- rhodochrosite (MnCO3) in R-3c, +2% uniaxial strain along [0001]: HSE06 hybrid DFT magnetic moment 0.0 μB per atom
- beta-Fe2PO5: rSCAN (remark: not the ground state) cell volume per atom 11 A^3/atom; vs lab value: volume 11.08 Å³/atom (293 K, diffraction)
- monoclinic In2ScSiS2 in #15, external pressure of 4 GPa: revTPSS density of electronic states g(E) within roughly 0.4 eV on either side of the Fermi level 0.287 states/eV per atom
- orthorhombic MnBa2S4 in #69: r2SCAN meta-GGA (remark: not the ground state) cell volume per atom 25 A^3/atom
- hexagonal In3ZnRh2Y3 in #189: r2SCAN meta-GGA cell volume per atom 21 A^3/atom
- trigonal Mg7CdS6Se2 in #156: HSE06 hybrid DFT calculated E_gap 3.4 eV
- orthorhombic C14H8N2Se3 in #29, external pressure of 8 GPa: rVV10 directional harmonic mean hole mass ⟨1/m_h*⟩⁻¹ 0.950 mₑ
- tetragonal barium iron tantalate (Ba2FeTaO6) in #123, under biaxial strain of +0.8% in the (001) plane: BLYP (remark: not the ground state) density of electronic states g(E) within roughly 0.2 eV on either side of the Fermi level 0.224 states/eV per atom, degree of spin polarisation around E_F -64.71 %, maximum atom-resolved spin moment 3.655 μB, E_strain 1.249 meV atom⁻¹, mean biaxial stress (tension positive) 1.782 GPa
- rhombohedral Hg2Mg2SSe3 in #160: DFT (PBEsol) formation energy from the elements -0.7 eV per atom
- TaAs in Fm-3m: r2SCAN meta-GGA second-order elastic constant C44 21.54 GPa, Poisson's ratio (Hill) 0.349
- V3GaC in Cmcm, at 6 GPa: DFT (PBEsol) density of electronic states g(E) within roughly 0.2 eV on either side of the Fermi level 0.596 states/eV per atom
- 2H β-CuCNS: DFT (PBEsol) cell volume per atom 17 A^3/atom; vs lab value: CuCNS (Pbca): volume 16.53 Å³/atom (diffraction)
- In2Al6Sb5As3 in P3m1: TASK median photon energy of the optical transitions 4.878 eV
- rhombohedral BiFeO3 in R3c, +1% biaxial strain in the (11-20) plane: r2SCAN meta-GGA (remark: doubtful) directional harmonic mean hole mass ⟨1/m_h*⟩⁻¹ 1.664 mₑ
- orthorhombic Be2Cd3Se4Te in #44: evGW0@PBEsol calculated E_gap 1.6 eV
- Ba2Ni2Sn in C2/c: SevenNet-0 (machine-learned potential) cell volume per atom 27 A^3/atom